DFT results

Experiment gives unstrained CdS (wurtzite, P63mc) an electron mass of 0.208 m_e. With rSCAN, we obtain for wurtzite CdS (space group P63mc) (+1% uniaxial strain along [1-100]) an effective mass of electrons of 0.14 mₑ.
With PBEsol, we obtain for Ni2Mn (space group P21/m) a distance from nickel to the closest atom in its first coordination shell of 2.444 Å and a maximum distance from Ni to its first-shell neighbors of 2.503 Å.
With r2SCAN+D3(BJ), we obtain for ZrHfSTeSe2 (space group Pm) ((100) in-plane biaxial strain of -2.25%, no out-of-plane cell relaxation) an average nearest-neighbor distance of 2.619 Å, a distance from tellurium to the closest atom in its first coordination shell of 2.868 Å and a maximum distance from Te to its first-shell neighbors of 2.886 Å.
Experiment gives YbSbO4 (monoclinic, alpha-PrSbO4 type, P21/c) a highest zone-centre phonon of 746 cm⁻¹ (powder, Raman spectroscopy). Calculations on YbSbO4 (space group I41/amd) with PET-OMat-S (machine-learned potential) (remark: without LO-TO splitting) yield a maximum zone-center phonon frequency (no LO-TO splitting) of 797 cm-1.
Calculations on AuLaS2 (space group Pc) with PBEsol yield a directional harmonic mean hole mass ⟨1/m_h*⟩⁻¹ of 0.851 mₑ.
Calculations on LiBSe2 (space group I-42d) (uniaxial strain ∥ [001]: -1.5%) with HSE06 yield an a-axis lattice constant of 5.680 Å, a c-axis lattice parameter of 8.673 Å, a mass density of 4.170 g/cm3, an average nearest-neighbor distance of 2.184 Å, a distance from lithium to the closest atom in its first coordination shell of 2.539 Å and a maximum distance from Li to its first-shell neighbors of 2.539 Å.
In experiments on PbPo (Fm-3m), the volume is 35.77 Å³/atom (diffraction). With SCAN+rVV10, we obtain for lead polonide (space group F-43m) an average volume per atom of 48 Å3/atom.
With r²SCAN, we obtain for a 2D form of cadmium dichloride an average in-plane Young's modulus Y_2D of 28.08 N/m.
Experiment gives Al2Te3 (hexagonal, P63mc) a band gap of 2.3 eV. With HSE06, we obtain for dialuminum tritelluride (space group I41md) a computed lowest direct bandgap of 2.678 eV, a G_VRH of 12.35 GPa, a VRH Young's modulus of 30.63 GPa, an elastic tensor component C11 of 51.70 GPa, an elastic tensor component C12 of 10.09 GPa and an elastic tensor component C13 of 6.86 GPa.
With r²SCAN, we obtain for ZrPd2Sb (space group P63/mmc) a mass density of 9.458 g/cm3, an average nearest-neighbor distance of 2.750 Å, an a-axis lattice constant of 4.450 Å, a c-axis lattice parameter of 8.720 Å and an average Pd-site bond length (11 nearest neighbors) of 2.880 Å.
Calculations on C8H20AsLiO4 (space group C2/c) with GW (G0W0 from r2SCAN) yield a computed VBM–CBM gap of 2.6 eV.
Calculations on CsTaAs2O8 (space group C2/m) (+1% biaxial strain in the (010) plane) with HSE06 yield a computed lowest direct bandgap of 5.127 eV, an energy relative to the unstrained structure of 0.142 meV atom⁻¹ and a mean in-plane normal stress in the tension-positive convention of 0.398 GPa.
Calculations on CoRuTa2 (space group P4/mmm) (pressure: 12 GPa) with PBEsol yield an a-axis lattice constant of 3.024 Å, a c-axis lattice parameter of 6.170 Å, a mass density of 15.36 g/cm3, an average nearest-neighbor distance of 2.614 Å, a distance from ruthenium to the closest atom in its first coordination shell of 2.685 Å and a maximum distance from Ru to its first-shell neighbors of 3.085 Å.
With HSE06, we obtain for Hg3PbS3Te (space group R3m) (remark: doubtful: it includes the strain energy of another functional's geometry) a formation energy from the elements of -0.2 eV/atom.
With BEEF-vdW, we obtain for C4H5NO4S (space group P-1) (remark: doubtful: it includes the strain energy of another functional's geometry) a formation energy from the elements of -0.5 eV/atom.
With r²SCAN, we obtain for Pt2Al3 (space group P-3m1) a DOS within ~0.2 eV of E_F of 0.164 states/eV per atom.
Calculations on ScBiSn2Se2S3 (space group Cm) ((001) in-plane biaxial strain of +3.6%, no out-of-plane cell relaxation) with HSE06 yield an average nearest-neighbor distance of 2.608 Å, a distance from scandium to the closest atom in its first coordination shell of 2.520 Å and a maximum distance from Sc to its first-shell neighbors of 2.978 Å.
With LDA, we obtain for Cu7Al3 (space group Cm) (lattice parameters set to Ni3Cu7 values) a DOS within ~0.2 eV of E_F of 0.284 states/eV per atom.
With rev-vdW-DF2, we obtain for Hf4ZrS8Te2 (space group C2/m) (at 2 GPa) a DOS within ~0.4 eV of E_F of 0.206 states/eV per atom.
With HSE06, we obtain for Hf4Si2CO (space group P-3m1) a bulk elastic modulus of 174 GPa.
With r²SCAN, we obtain for Ru2Fe2Ti2ZrHf (space group P-4m2) an elastic tensor component C33 of 383.4 GPa, an elastic tensor component C44 of 75.78 GPa, a Voigt-Reuss-Hill Poisson ratio ν_VRH of 0.289, a v_L (polycrystal) of 5.899 km s⁻¹, a transverse elastic wave velocity in the polycrystal of 3.212 km s⁻¹ and a Debye temperature Θ_D from the average sound velocity of 432.4 K.
Calculations on RuCs2F6 (space group P-3m1) with BLYP yield a bulk elastic modulus of 21 GPa.
Calculations on HfZrSn2As2 (space group P4mm) with PBEsol yield a DOS within ~0.2 eV of E_F of 0.418 states/eV per atom.
Calculations on Ru2EuSiP (space group I4mm) with PBEsol yield a magnetic moment of 1.3 μB/atom.